Crystal & Symmetry & Case & Theory & Remark & Electron affinity [eV] & measured \\
\hline
orthorhombic CsCNO(100) surface & No. 62 & 7.8 Å thin film & GGA-PBE & - & 0.67 & - \\
rhombohedral GeS(11-20) surface & No. 160 & 7.5 Å thin film & RPBE & - & 3.81 & GeS (Pnma): electron affinity = 4.11 eV (photoemission ionisation energy minus band gap) \\
InAlO3 & P63/mmc & (10-10) surface, 5.6 Å film & r²SCAN & - & 4.09 & - \\
tetragonal HfBa₂O₄(001) surface & No. 139 & 13.6 Å thin film & GGA-PBE & - & 0.94 & - \\
monoclinic GeSi₂N₄(010) surface & No. 11 & 4.4 Å thin film & GGA-PBE & - & 5.10 & - \\
monoclinic Mo₂SeS₃ & No. 8 & isolated sheet, 1 layer thick & PBE+D3(BJ) & doubtful & 3.80 & - \\
rhombohedral AlGa₄Sb₅(11-20) surface & No. 160 & 8.7 Å thin film & GGA-PBE & - & 3.97 & - \\
orthorhombic GaTeCl & No. 58 & isolated sheet, 1 layer thick & r2SCAN+D3(BJ) & - & 4.11 & - \\
Mg₂CaSb₂ & - & slab model of the (0001) surface, approximately 8 Å thick & HSE06@PBE & - & 2.06 & - \\
hexagonal SiC(10-10) surface & No. 194 & 5.0 Å thin film & GGA-PBE & - & 5.67 & SiC (6H, P63mc): electron affinity = 3.3 eV \\
monoclinic WSSe & No. 8 & isolated sheet, 1 layer thick & r2SCAN+rVV10 & - & 3.76 & - \\
rhombohedral Sb₂Se₂Te & No. 160 & isolated sheet, 3L & HSE03 & doubtful & 4.21 & - \\
rhombohedral In₂SeS & No. 160 & isolated sheet, 4L & r²SCAN & doubtful & 4.94 & - \\
Sc3Sb3Se2STe6 & - & sheet & r²SCAN & doubtful & 3.25 & - \\
SnPtSe2S2 & - & sheet & TPSS & - & 4.62 & - \\
tetragonal GeSc₂Te₄(100) surface & No. 119 & 14.6 Å thin film & r²SCAN & - & 4.19 & - \\
GaAl₃Te₄ & - & isolated sheet & GGA-PBEsol & - & 3.51 & - \\
zinc-blende SiGe & F-43m & (110) surface, 7.9 Å film, hydrogen-capped & GGA-PBE & - & 3.33 & - \\
monoclinic SnSSe & No. 12 & isolated sheet, 3L & RPBE+D3 & - & 5.09 & - \\
rhombohedral GaInS₃(11-20) surface & No. 161 & 12.7 Å thin film & PBE0@PBE & - & 4.53 & - \\
ilmenite NaSbO₃(11-20) surface & No. 148 & 10.7 Å thin film & GGA-PBEsol & - & 4.94 & - \\
trigonal ZnMgSSe(11-20) surface & No. 156 & 8.1 Å thin film & SCAN & - & 3.34 & - \\
Ga3Te2Se & Cm & sheet, 1 layer & PBE+D3(BJ) & doubtful & 3.73 & - \\
ferroelectric TaLiO₃(11-20) surface & No. 161 & 10.3 Å thin film & HSE06@PBE & - & 2.70 & - \\
GeSiO4 & C2221 & (110) surface, 10.0 Å film & HSE06@PBE & - & 3.73 & - \\
BAlN2 & - & (11-20) film, about 9 Å thick (on the ordered crystal's own axes), with Sb for the outermost Al & r2SCAN+rVV10 & - & 1.77 & - \\
anhydrite (CaSO₄) & - & (100) slab, 7.0 Å thin film & r²SCAN & - & 1.34 & - \\
trigonal Hf₂P₂S(10-11) surface & No. 164 & 6.2 Å thin film & WC & - & 3.29 & - \\
monoclinic AgAsO₂(001) surface & No. 5 & 18.9 Å thin film & PBE0@PBE & - & 2.24 & - \\
monoclinic Mo₃Se₅Te & No. 8 & isolated sheet, 2L & HSE06@PBE & doubtful & 3.30 & - \\
trigonal Cd₄S₃Se(11-20) surface & No. 156 & 10.6 Å thin film & AM05 & - & 4.18 & - \\
zinc-blende InN(110) surface & - & 8.8 Å thin film & GGA-PBEsol & - & 4.82 & InN (P63mc): electron affinity = 5.7 eV \\